## InGa$_{3}$Sb$_{4}$ [No. 38]
PBE results
density ρ: 5.324 g/cm³
average nearest-neighbor distance ⟨d$_{NN}$⟩: 2.714 Å
a-axis lattice constant: 4.466 Å
b lattice parameter: 8.950 Å
c-axis lattice parameter: 12.66 Å
avg. NN distance at the Sb site (4 neighbors): 2.740 Å

## In$_{4}$P$_{3}$Cl$_{3}$ [No. 8]
PBEsol results
D(E) averaged from about 0.2 eV below to about 0.2 eV above E$_{F}$: 0.146 states/eV per atom

## rock-salt NaBr [Fm-3m]
PET-MAD-S 1.6 (machine-learned potential) results
cell volume per atom: 26.3 Å^3/atom
experiment: volume = 26.64 Å³/atom (diffraction)

## Y$_{2}$V$_{2}$O$_{3}$S$_{3}$ [No. 115]
CHGNet 0.3.0 (machine-learned potential) results
lowest zone-center optical phonon frequency (negative if imaginary): -177.6 cm-1

## CuRuRhNi [No. 216], on the lattice of CuRuCoNi
r2SCAN results
D(E) averaged from about 0.2 eV below to about 0.2 eV above E$_{F}$: 0.835 states/eV per atom
average Fermi velocity: 2.246 10⁵ m/s
spin polarisation near the Fermi level: 24.21 %
largest local spin magnetic moment μ$_{spin}$: 0.161 Bohr magnetons

## Ba$_{2}$ZnAsBi [No. 46], +2.4% uniaxial strain along [100]
MACE-MPA-0 (machine-learned potential) results
cell volume per atom: 35.5 Å^3/atom

## SiPN$_{3}$ [No. 38]
LDA results
conduction-band effective mass: 0.50 mₑ

## W$_{3}$MoO$_{12}$ [No. 25], +1.5% biaxial strain in the (001) plane
HSE06@PBE results
calculated electronic band gap: 1.93 eV

## L10 PdZn [P4/mmm], +2% uniaxial strain along [100]
PW91 results
remark: without LO-TO splitting
highest phonon wavenumber at q = 0 (without LO–TO splitting): 178 cm-1

## BeNi [Pm-3m]
MACE-MPA-0 (machine-learned potential) results
cell volume per atom: 9.0 Å^3/atom

## GaAl$_{5}$N$_{6}$ [No. 157], +2% biaxial strain in the (11-20) plane, other dimensions held
PBE results
low-frequency dielectric constant: 9.5

## In$_{2}$TeSe, two-dimensional structure, +2% biaxial strain in its plane
PET-OMat-S (machine-learned potential) results
lowest zone-center optical phonon frequency (negative if imaginary): 33.75 cm-1